DFT results

Ti2CrIr2CuGa2 in P-4m2; SevenNet-l3i5 (machine-learned potential); shear modulus (Hill average): 29.36 GPa; Young's modulus (Hill average): 83.76 GPa; elastic constant C11: 264.3 GPa; elastic constant C12: 120.1 GPa; elastic constant C13: 187.3 GPa; elastic constant C33: 189.6 GPa
Ru4GaGe3 in R3; SevenNet-l3i5 (machine-learned potential); shear modulus (Hill average): 49.00 GPa; Young's modulus (Hill average): 132.6 GPa; elastic constant C11: 239.8 GPa; elastic constant C12: 126.8 GPa; elastic constant C13: 98.49 GPa; elastic constant C33: 232.4 GPa
Sb2Te3 in P21/m; MACE-MPA-0+D3(BJ) (machine-learned potential) (remark: doubtful: it relaxed to a cell whose proportions differ from the given one's by over 8%); shear modulus (Hill average): 10.99 GPa; Young's modulus (Hill average): 28.46 GPa; highest zone-centre vibration of the computed cell: 151.5 cm⁻¹; Poisson's ratio (Hill average): 0.294 [experimental value: Sb2Te3 (R-3m): shear modulus 18 GPa (polycrystal, 300 K, resonant ultrasound), Young's modulus 45 GPa (polycrystal, 300 K, resonant ultrasound)]
NbPt6Sn in P4/mmm; PET-OMat-S (machine-learned potential); shear modulus (Hill average): 62.23 GPa; Young's modulus (Hill average): 169.6 GPa; elastic constant C11: 288.0 GPa; elastic constant C12: 170.0 GPa; elastic constant C13: 165.5 GPa; elastic constant C33: 274.0 GPa
Ca3CoO in Pm-3m; HSE06 (remark: doubtful); shear modulus (Hill average): 30.83 GPa; Young's modulus (Hill average): 76.05 GPa; elastic constant C11: 77.27 GPa; elastic constant C12: 32.69 GPa; elastic constant C44: 38.31 GPa; Poisson's ratio (Hill average): 0.233
Cr3FeCo4 in P2_1/m; PET-OMat-S (machine-learned potential); shear modulus (Hill average): 124.6 GPa; Young's modulus (Hill average): 309.9 GPa; highest zone-centre vibration of the computed cell: 317.2 cm⁻¹; energy relative to the Fmm2 order: -4.881 meV/atom; Poisson's ratio (Hill average): 0.243; longitudinal speed of sound in a polycrystal: 6.487 km/s
MoAl3 in P6_3/mmc; EAM (force field); shear modulus (Hill average): 23.19 GPa; Young's modulus (Hill average): 62.40 GPa; elastic constant C11: 112.5 GPa; elastic constant C12: 55.39 GPa; elastic constant C13: 36.32 GPa; elastic constant C33: 124.2 GPa
LaAuZnSb2 in P3m1; PET-OMat-S (machine-learned potential); shear modulus (Hill average): 23.85 GPa; Young's modulus (Hill average): 61.75 GPa; elastic constant C11: 95.51 GPa; elastic constant C12: 34.21 GPa; elastic constant C13: 33.66 GPa; elastic constant C33: 64.75 GPa
BaScO6I in P312; SevenNet-0 (machine-learned potential); shear modulus (Hill average): 30.51 GPa; Young's modulus (Hill average): 79.64 GPa; elastic constant C11: 152.2 GPa; elastic constant C12: 76.53 GPa; elastic constant C13: 40.77 GPa; elastic constant C33: 66.68 GPa
Cu3PS4 in P-43m; r2SCAN; shear modulus (Hill average): 33.50 GPa; Young's modulus (Hill average): 89.20 GPa; elastic constant C11: 116.7 GPa; elastic constant C12: 73.82 GPa; elastic constant C44: 45.22 GPa; Poisson's ratio (Hill average): 0.331
ordered In0.8Ga0.2As in I-4; r2SCAN; shear modulus (Hill average): 31.79 GPa; Young's modulus (Hill average): 81.09 GPa; elastic constant C11: 95.70 GPa; elastic constant C12: 38.59 GPa; elastic constant C13: 46.13 GPa
Ru4Co2PtNi in Amm2; PET-OMat-S (machine-learned potential); shear modulus (Hill average): 106.7 GPa; Young's modulus (Hill average): 278.3 GPa; Poisson's ratio (Hill average): 0.304; longitudinal speed of sound in a polycrystal: 5.522 km/s; transverse speed of sound in a polycrystal: 2.931 km/s; elastic Debye temperature: 415.1 K
In6GaSb7 in R3; SevenNet-l3i5+D3(BJ) (machine-learned potential); shear modulus (Hill average): 12.34 GPa; Young's modulus (Hill average): 33.66 GPa; elastic constant C11: 59.48 GPa; elastic constant C12: 33.03 GPa; elastic constant C13: 30.94 GPa; elastic constant C33: 62.05 GPa
Co5Pd2Ni in R3m; EAM (force field); shear modulus (Hill average): 58.41 GPa; Young's modulus (Hill average): 157.3 GPa; elastic constant C11: 268.6 GPa; elastic constant C12: 130.5 GPa; elastic constant C13: 112.0 GPa; elastic constant C33: 289.1 GPa
HfAuGa in P-62m; MACE-MPA-0 (machine-learned potential); shear modulus (Hill average): 45.50 GPa; Young's modulus (Hill average): 123.1 GPa; elastic constant C11: 204.2 GPa; elastic constant C12: 108.5 GPa; elastic constant C13: 121.8 GPa; elastic constant C33: 152.9 GPa
Ta6InBi in Pm-3; PET-MAD-S 1.6 (machine-learned potential) (remark: doubtful: the cell is unstable against strain in DFT); shear modulus (Hill average): 66.01 GPa; Young's modulus (Hill average): 174.2 GPa; elastic constant C11: 316.5 GPa; elastic constant C12: 82.92 GPa; elastic constant C44: 44.17 GPa; Poisson's ratio (Hill average): 0.319
AgCuTeO4 in I-4; rVV10; shear modulus (Hill average): 8.50 GPa; Young's modulus (Hill average): 24.02 GPa; elastic constant C11: 110.6 GPa; elastic constant C12: 67.78 GPa; elastic constant C13: 35.51 GPa; elastic constant C33: 33.88 GPa
Cu2MgSnS2Se2 in C2; PET-OMAD-S (machine-learned potential); shear modulus (Hill average): 20.42 GPa; Young's modulus (Hill average): 55.31 GPa; Poisson's ratio (Hill average): 0.355; longitudinal speed of sound in a polycrystal: 4.400 km/s; transverse speed of sound in a polycrystal: 2.088 km/s; elastic Debye temperature: 250.3 K
HfSSe in P2; rev-vdW-DF2 (remark: doubtful: it relaxed to a cell whose proportions differ from the given one's by over 8%); shear modulus (Hill average): 9.43 GPa; Young's modulus (Hill average): 24.54 GPa; Poisson's ratio (Hill average): 0.301
Co2Si in Fm-3m; MACE-MPA-0 (machine-learned potential); shear modulus (Hill average): 58.55 GPa; Young's modulus (Hill average): 159.5 GPa; elastic constant C11: 283.7 GPa; elastic constant C12: 148.2 GPa; elastic constant C44: 53.10 GPa; Poisson's ratio (Hill average): 0.362 [experimental value: Co2Si (Pnma): Young's modulus 150 GPa]
Mg3LiAg2 in P4/mmm; SevenNet-0 (machine-learned potential); shear modulus (Hill average): 13.54 GPa; Young's modulus (Hill average): 36.81 GPa; elastic constant C11: 53.49 GPa; elastic constant C12: 43.67 GPa; elastic constant C13: 39.24 GPa; elastic constant C33: 46.11 GPa
Pb3CGe2 in P-4m2; MACE-MPA-0 (machine-learned potential); shear modulus (Hill average): 16.35 GPa; Young's modulus (Hill average): 43.79 GPa; elastic constant C11: 76.22 GPa; elastic constant C12: 27.09 GPa; elastic constant C13: 38.19 GPa; elastic constant C33: 51.90 GPa
Ga6N4PAs in P3m1; r2SCAN; shear modulus (Hill average): 76.64 GPa; Young's modulus (Hill average): 192.2 GPa; elastic constant C11: 234.8 GPa; elastic constant C12: 74.46 GPa; elastic constant C13: 70.13 GPa; elastic constant C33: 276.4 GPa
BeZn3S3Se in Cm; r2SCAN; shear modulus (Hill average): 39.13 GPa; Young's modulus (Hill average): 100.8 GPa; Poisson's ratio (Hill average): 0.287; longitudinal speed of sound in a polycrystal: 5.606 km/s; transverse speed of sound in a polycrystal: 3.062 km/s